1. As2 Cu3 K3 [R-3m, rhombohedral]: r²SCAN atomic volume 24.4 A^3/atom
2. ordered MoSe0.5Te1.5 [Pm, monoclinic], uniaxially strained by +3% along [100]: vdW-DF2 atomic volume 28.7 A^3/atom
3. Cu1 O4 Sr2 [I4/mmm, tetragonal], P = 8 GPa: r²SCAN atomic volume 12.2 A^3/atom
4. Al3 As2 N1 [P3m1, trigonal]: HSE06 atomic volume 18.3 A^3/atom
5. Sb1 Sc3 Te2 [Immm, orthorhombic]: PET-OMAD-S (machine-learned potential) atomic volume 24.4 A^3/atom
6. C1 Cs2 N2 [C2/m, monoclinic]: r2SCAN0 atomic volume 24.0 A^3/atom
7. Ni1 Se1 Te1 [P3m1, trigonal]: r²SCAN atomic volume 20.7 A^3/atom
8. I6 Po1 Rb2 [I4/m, tetragonal]: vdW-DF atomic volume 49.9 A^3/atom
9. Al1 As1 S1 Si1 [P3m1, trigonal]: MACE-MPA-0+D3(BJ) (machine-learned potential) atomic volume 22.5 A^3/atom
10. Cd2 Cs1 P2 Rb1 [P4mm, tetragonal], biaxially strained by -1.6% in the (001) plane: PET-MAD-S 1.6+D3(BJ) (machine-learned potential) atomic volume 27.4 A^3/atom
11. CrSi [P213]: GGA-PBEsol atomic volume 11.8 A^3/atom; vs experimental value: volume = 12.33 Å³/atom (diffraction)
12. Ca3WO6 (tricalcium tungstate) [C2/m, monoclinic]: HSE06 atomic volume 13.1 A^3/atom; vs experimental value: Ca3WO6 (P21/c): volume = 12.91 Å³/atom (diffraction)